* TaMoRuPt (Pmmm): DFT-PBEsol average volume per atom 15 Å³ per atom
* GeSi5 (Imm2), uniaxial strain ε = -1.5% along [010]: DFT-PBEsol strain energy Es 2.276 meV per atom, stress along the uniaxial loading direction (positive for tension) -2.381 GPa
* Ga5Al2SbAs6 (R3m): GW (G0W0 from HSE06) calculated direct band gap 0.987 eV
* Hf2ZnNi3Al2 (P-4m2): LDA (VWN) density of states within about 0.2 eV of the Fermi energy 0.478 states/eV per atom
* NiTe2 (Pnnm): DFT-HSE06 density of states within about 0.2 eV of the Fermi energy 0.412 states/eV per atom
* hexagonal VSi2, uniaxial strain ε = -2.4% along [11-20]: DFT (LDA) density of states within about 0.2 eV of the Fermi energy 0.591 states/eV per atom, strain energy Es 9.164 meV per atom, stress along the uniaxial loading direction (positive for tension) -10.02 GPa
* Cu2InN (R-3m): DFT-PBEsol incompressibility 105 GPa
* CoTe (P63/mmc), same cell size and shape as CrTe: r2SCAN+SOC density of states within about 0.2 eV of the Fermi energy 0.881 states/eV per atom, largest atomic spin magnetic moment 2.040 μ_B, maximum absolute local orbital moment 0.094 μ_B
* high-temperature tetragonal NbPO5, biaxial ε∥ = +1.6%, (100) plane: DFT-HSE06 average volume per atom 13 Å³ per atom [expt.: unstrained NbPO5 (P4/n): volume 11.97 Å³/atom (298 K, diffraction)]
* Ca3SeO6 (R-3): DFT-PBEsol hole conductivity effective mass (directional harmonic mean) 2.201 m_e, Voigt–Reuss–Hill shear modulus 57.71 GPa, polycrystalline Young's modulus (Hill) 149.2 GPa, C11 223.4 GPa, C12 83.94 GPa
* Ru2Ga3 (I4/mmm), uniaxial strain ε = +1.5% along [100]: DFT-r2SCAN softest optical mode frequency at q = 0 (negative if unstable) 107.0 1/cm
* IrSnTe (P21/c): DFT-HSE06 calculated direct band gap 0.888 eV
* SrGe2Se3 (P-3m1): DFT (LDA) incompressibility 62 GPa
* Nb2PdSi2 (Immm): RPA@r2SCAN formation energy -0.7 eV/atom
* B2NP (P-4m2): DFT-PBEsol softest optical mode frequency at q = 0 (negative if unstable) 256.1 1/cm
* post-perovskite MgSiO3, uniaxial strain ε = +1% along [010]: rigid-ion Morse (force field) strain energy Es 0.933 meV per atom, stress along the uniaxial loading direction (positive for tension) 3.403 GPa
* Ba2TaSnO6 (P4/mmm), uniaxial strain ε = +1.5% along [110]: DFT-r2SCAN average volume per atom 15 Å³ per atom
* ordered CdS0.8Te0.2 (I-4m2): HISS calculated energy gap 1.7 eV [expt.: CdS0.8Te0.2 (alloy, wurtzite, P63mc): optical gap 2.0 eV (film, direct allowed transition, optical transmission)]
* Y4Ir2AgAuC2 (I4/mmm): vdW-DF-cx density of states within about 0.4 eV of the Fermi energy 0.367 states/eV per atom
* Cs2GeF2Cl4 (I4/mmm): DFT-PBEsol formation energy -1.9 eV/atom
* Fe6Co4NiPt (C2/m): DFT-r2SCAN (remark: doubtful: it relaxed to a cell whose proportions differ from the given one's by over 8%) net spin moment 2.2 μB per atom
* Sc2TiS4 (Cmmm), same cell size and shape as Sc2HfS4: rVV10 net spin moment 0.1 μB per atom
* AgCu3O2 (P2), same cell size and shape as InCu3O2: HSE12 calculated direct band gap 1.973 eV
* Sr2CuInO3S (P4/nmm), +0.8% biaxial strain in the (001) plane: DFT-PBEsol softest optical mode frequency at q = 0 (negative if unstable) -70.96 1/cm
* RhSn2 (Fm-3m): vdW-DF2 incompressibility 67 GPa
* TaIr7 (Fm-3m): DFT-r2SCAN average volume per atom 15 Å³ per atom
* Cu2ScInS3Te (P1): DFT-r2SCAN density ρ 4.691 g/cm³, average distance from each atom to its closest neighbor 2.370 Å, a 5.468 Å, unit cell dimension b 5.780 Å, lattice parameter c 6.794 Å, average distance d_avg from In to the 4 nearest atoms 2.563 Å
* FrKBrCl (P2/m): DFT-PBEsol shear sound speed (polycrystalline) 1.311 km s⁻¹, Debye temperature (elastic) 128.1 K
* MgZnSSe (P-4m2), biaxial ε∥ = +2%, (001) plane: r2SCAN+D4 average volume per atom 23 Å³ per atom
* Ti4Ga3Hg (I4/mmm): MACE-MPA-0 (machine-learned potential) Voigt–Reuss–Hill shear modulus 62.37 GPa, polycrystalline Young's modulus (Hill) 160.6 GPa, C11 189.9 GPa, C12 70.98 GPa, C13 108.1 GPa, C33 182.7 GPa
* SrGeTe2 (R-3m): PET-MAD-S 1.6 (machine-learned potential) average volume per atom 32 Å³ per atom
* Be2SnGeP4 (I-4), (001)-plane biaxial strain: -1.5%, cell clamped out of plane: DFT-PBEsol strain energy Es 5.200 meV per atom, mean biaxial stress (tension positive) -3.119 GPa